| crystal | symmetry | case | method | remark | calculated band-gap energy [eV] | measured |
|---|---|---|---|---|---|---|
| Ga2B3P5 | No. 44 | - | HSE06@PBE | - | 1.12 | - |
| CsRbBr2 | No. 123 | - | HSE06 | - | 5.46 | - |
| GeYSbS4 | No. 119 | - | RPBE | - | 0.00 | - |
| 2H-WSSe | No. 186 | -2% (0001) biaxial strain | PBE+D3(BJ) | - | 0.84 | WSSe (P3m1): optical gap 1.9 eV (film, 1 layer, 0 K, photoluminescence) |
| CuSbF2I2 | No. 99 | - | LDA | - | 0.00 | - |
| CdZnSe2 | No. 156 | - | PBE0 | - | 2.20 | CdZnSe2 (alloy, F-43m): band gap 2.1 eV (experimental value quoted from Adachi's 2009 compilation) |
| hexagonal La2O2S | - | +1.5% (0001) biaxial strain | PBE | - | 3.09 | - |
| GaAl3N4 | No. 6 | - | HSE06@PBE | - | 4.87 | GaAl3N4 (alloy, P63mc): band gap 5.2 eV (film, doped, 295 K, photoluminescence) |
| TaNbVN3 | No. 6 | -2.4% (100) biaxial strain | r²SCAN | - | 0.00 | - |
| LiAuI4 | No. 14 | ε_biax = +1.5% in the (001) plane, all other strains zero | HSE06@PBE | - | 1.00 | - |
| In2GaAlO6 | P-6m2 | - | HSE06@PBE | - | 3.50 | - |
| In2AlAs3 | No. 6 | +1.2% [100] uniaxial strain | r²SCAN | - | 0.68 | - |
| CsBa2AsCl2 | No. 187 | - | HSE06@PBE | - | 1.67 | - |
| GeSn5N8 | No. 6 | - | PBE | doubtful: the gap is so narrow that the bands may be crossed or inverted | 0.14 | - |
| LaGe2 | No. 139 | - | r²SCAN | - | 0.00 | LaGe2 (ThSi2 type (tI12), I41/amd): band gap 0 eV (a metal, no gap) |
| Pb3GeSn2 | No. 44 | +1.5% [100]/[010] shear strain | PBE+D3 | - | 0.00 | - |
| SiO2 | No. 9 | - | HSE06@PBE | - | 7.43 | SiO2 (phase not stated): band gap 9.0 eV (300 K) |
| WNb3Se7Te | No. 156 | +1.5% (0001) biaxial strain | PBE+SOC | - | 0.00 | - |
| Ga4C3 | No. 166 | - | LDA | doubtful: the gap is so narrow that the bands may be crossed or inverted | 0.03 | - |
| rutile TiO2 | No. 136 | - | PBEsol | - | 1.86 | band gap 3.1 eV (rutile, nominal reported gap) |
| Si3CGe2 | No. 156 | -1.5% (10-10) biaxial strain | vdW-DF | - | 0.00 | - |
| LiLa2FeO6 | No. 148 | - | HSE06 | doubtful: the step to a band edge, which was taken from another method's bands, may not hold here | 2.58 | - |
| TiGeO4 | No. 30 | - | HSE06 | - | 4.06 | - |
| Mo3Ag | No. 10 | - | RPBE | - | 0.00 | - |
| Ni7Al2Ga2 | No. 187 | -2% (0001) biaxial strain | PBE | - | 0.00 | - |
| In3GaAsSb3 | No. 25 | +1.6% [010] uniaxial strain | PBEsol | - | 0.00 | - |
| SnGe2WO8 | No. 35 | - | PBE | - | 0.00 | - |
| CrPdOSe | No. 6 | -0.8% [001] uniaxial strain | LDA | - | 0.00 | - |
| Nb2S3Se | No. 156 | ε_biax = +2% in the (0001) plane, all other strains zero | LDA | - | 0.00 | - |
| BiSb3Se2Te4 | R3m | - | PBE+D3(BJ) | - | 0.00 | - |
| Ge3Si | No. 164 | - | PBE | doubtful: so small a gap may close between the k-points | 0.06 | - |
| Sc8AlInN10 | No. 166 | pressurized to 3 GPa | LDA | - | 0.18 | - |